Calculations on monoclinic Ag2Cd2I5Cl (No. 8) with r2SCAN meta-GGA yield an average electronic part of the relative permittivity of 4.329 and a zero-frequency electronic refractive index (directional average) of 2.081. Calculations on tetragonal HfVTi2N4 (No. 139) with N12 (remark: not the ground state; doubtful) yield a density of states N(E) averaged over approximately EF ± 0.2 eV of 0.596 states/eV per atom. Calculations on Cd6ZnSe7 (R3m) with HSE06 hybrid DFT yield a theoretical band gap Eg of 1.51 eV. Calculations on trigonal TaCrSiC3 (No. 156) with r2SCAN+SOC yield a density of states N(E) averaged over approximately EF ± 0.2 eV of 0.345 states/eV per atom, a largest on-site spin moment of 2.315 μB and a maximum absolute local orbital moment of 0.006 μB. With BEEF-vdW, we obtain for VWS2Te2 (P3m1) a formation energy of -0.47 eV/atom. Calculations on orthorhombic tridymite (silicon(IV) oxide) (No. 20) with DFT (PBEsol) (remark: without LO-TO splitting) yield a highest-frequency Γ mode without LO–TO splitting of 1233 cm⁻¹. Measurements on SiO2 (P42/mnm) find a highest zone-centre phonon of 966.2 cm⁻¹ (Raman). Calculations on B2NAs (I-42d) with r2SCAN meta-GGA (remark: without LO-TO splitting) yield a highest-frequency Γ mode without LO–TO splitting of 880 cm⁻¹. With r2SCAN meta-GGA, we obtain for SiGe9 (R3m) a V/N of 22.5 A^3/atom. With PET-OMat-S (machine-learned potential), we obtain for InSbS4 (I-4) a bulk modulus of 10 GPa. With r2SCAN meta-GGA, we obtain for stannite-type Cu2HgSnS4 (ε_biax = -1.5% in the (001) plane) a min. optical phonon freq. at Γ (imag. as negative) of 44.33 cm⁻¹. With r2SCAN+rVV10+SOC, we obtain for Al4NP2As (Pmm2) a theoretical band gap Eg of 1.16 eV. Calculations on rhombohedral Mg3ZnSe4 (No. 166) (external pressure of 2.5 GPa) with DFT (PBEsol) yield a theoretical band gap Eg of 0.86 eV. Calculations on tetragonal Ca4La2AlInO2 (No. 139) with MACE-MPA-0 (machine-learned potential) yield a V/N of 24.2 A^3/atom. Calculations on monoclinic Ba2TcH7 (No. 8) with HSE06 hybrid DFT yield a theoretical band gap Eg of 2.67 eV. Calculations on tetragonal NbMoN (No. 129) (ε_biax = -1% in the (001) plane) with MACE-MPA-0 (machine-learned potential) yield an E_strained − E_unstrained of 3.973 meV/atom and a half-trace of the in-plane stress tensor (compression negative) of -5.274 GPa. Calculations on monoclinic Tl2ThSnS4 (No. 10) with HSE06 hybrid DFT yield a min. optical phonon freq. at Γ (imag. as negative) of 19.04 cm⁻¹. Calculations on In2GaAl3As6 (P31m) with WC (remark: doubtful: it includes the strain energy of another functional's geometry) yield a formation energy of -0.35 eV/atom. Calculations on tetragonal SrMgO2 (No. 129) (in the unit cell of BaMgO2) with vdW-DF3-opt1 yield a theoretical band gap Eg of 2.62 eV. Calculations on tetragonal PtCuGa4 (No. 123) with r2SCAN meta-GGA yield a phonon-limited in-plane resistivity ρab at 300 K of 10.27 μΩ-cm, a phonon contribution to the c-axis resistivity at 300 K of 11.01 μΩ-cm, a λep of 0.544 and a conduction-electron mean free path at 300 K of 9.339 nm. Calculations on orthorhombic CoMnB (No. 69) with r2SCAN+rVV10 yield a magnetic moment of 1.04 μB per atom. With DFT (PBEsol), we obtain for CaIrRuSi2 (I-4m2) (remark: without LO-TO splitting) a highest-frequency Γ mode without LO–TO splitting of 410 cm⁻¹. Calculations on orthorhombic InB3Sb2As2 (No. 38) with MACE-MPA-0 (machine-learned potential) yield an elastic Debye temperature θD of 247.4 K. Calculations on monoclinic MgWSe4 (No. 13) with r2SCAN meta-GGA yield a mean first-shell distance at the Se site of 2.552 angstrom. Calculations on hexagonal LaZrZn6 (No. 187) with MACE-MPA-0 (machine-learned potential) yield a V/N of 18.7 A^3/atom.